Calculated properties

ZrSi$_{2}$C$_{3}$ [Pmm2] by PET-OMAD-S (machine-learned potential) => polycrystalline shear modulus in the Voigt-Reuss-Hill approximation 67.60 GPa, Hill-averaged Young's modulus 180.0 GPa, VRH Poisson's ratio 0.331, polycrystalline longitudinal sound velocity 8.006 km s⁻¹, aggregate shear-wave velocity V$_{S}$ 4.023 km s⁻¹, Debye temperature from elastic constants 584.2 K
PbCl$_{4}$ [I$\bar{4}$2m] by SevenNet-l3i5+D3(BJ) (machine-learned potential) => average volume per atom 31 Å3/atom; vs expt.: PbCl4 (C2/c): volume = 30.40 Å³/atom (150 K, diffraction)
CaWO4 [P2/c], -0.8% biaxial strain in the (100) plane by HSE06 hybrid DFT => computed minimum direct band gap 5.169 eV
Ti$_{5}$Ta [P$\bar{1}$] by r2SCAN meta-GGA => computed band-gap energy 0.0 eV
SiGe [P$\bar{3}$m1] by r2SCAN meta-GGA => polycrystalline longitudinal sound velocity 6.551 km s⁻¹, aggregate shear-wave velocity V$_{S}$ 4.005 km s⁻¹, Debye temperature from elastic constants 474.7 K
K$_{2}$TlBiI$_{4}$Br$_{2}$ [P1] by DD-PBE0 => computed minimum direct band gap 3.311 eV
CsKAsH [P3m1] by DFT-LDA (remark: doubtful: it relaxed to a cell whose proportions differ from the given one's by over 8%) => average volume per atom 29 Å3/atom
Ir$_{6}$Zn$_{3}$ZrAl$_{2}$ [Immm] by DFT-LDA => N(E) within ~0.4 eV of E$_{F}$ 0.248 states/eV per atom
CuHg2InTe4 [Cm] by HSE06 hybrid DFT => computed minimum direct band gap 0.455 eV
ZnSiSb$_{2}$ [I$\bar{4}$2d] by r2SCAN meta-GGA (remark: doubtful) => static dielectric constant ε$_{0}$ 15
LaSeCl [F$\bar{4}$3m] by GW (G0W0@PBE) (remark: doubtful: the result may have an error that comes from the set-up or the analysis) => optical transition energy (median) 8.329 eV
MgPt$_{6}$Al [P4/mmm] by DFT (PBEsol) => compression modulus 231 GPa